First-principles data

crystal & symmetry & system & method & remark & result & measured \\
\hline
Ga5AlN6 & P3m1 & +2.4% biaxial strain in the (0001) plane, other dimensions held & vdW-DF-cx & - & computed band gap 1.85 eV & - \\
monoclinic InGaAlN$_{3}$ & Cm & (001) in-plane biaxial strain of -0.5% & PBEsol & - & energy relative to the unstrained cell 0.632 meV/atom; mean in-plane stress, positive in tension -1.531 GPa & - \\
MgO & - & sheet & LDA & - & ionization potential 5.51 eV & - \\
trigonal SiGe & P3m1 & - & PET-OMAD-S (machine-learned potential) & without LO-TO splitting & top optical phonon 476 cm⁻¹ & Si0.5Ge0.5 (diamond-type random alloy, Fd-3m): highest zone-centre phonon 490 cm⁻¹ (film, 300 K, Raman scattering) \\
monoclinic CoCu & Cm & - & PBE & - & net moment 0.80 μB per atom & - \\
monoclinic InAl$_{3}$O$_{6}$ & Pm & - & PBEsol & - & energy of formation -2.53 eV per atom & - \\
trigonal Pt$_{4}$S$_{3}$Se$_{2}$Te$_{3}$ & P3m1 & - & r2SCAN & doubtful: it includes the strain energy of another functional's geometry & energy of formation 0.05 eV per atom & - \\
NbTi3C4 & Pmmm & +2.4% biaxial strain in the (001) plane & PET-OMAD-S (machine-learned potential) & - & volume 10.5 Å³ per atom & - \\
tetragonal GdCoAgB$_{2}$ & I-4m2 & under 16 GPa pressure & PBEsol & - & net moment 1.45 μB per atom & - \\
monoclinic Sn$_{5}$SbAs$_{6}$ & Cm & (100) in-plane biaxial strain of +1% & vdW-DF-cx & - & computed band gap 0.00 eV & - \\
BiIr2NbS8 & Pmn21 & +1% biaxial strain parallel to (001) & PBE+D3(BJ) & - & volume 20.1 Å³ per atom & - \\
α-WP$_{2}$ & - & +1% axial strain in the [001] direction & optB88-vdW & - & density of states within about 0.2 eV of the Fermi level 0.259 states/eV per atom & - \\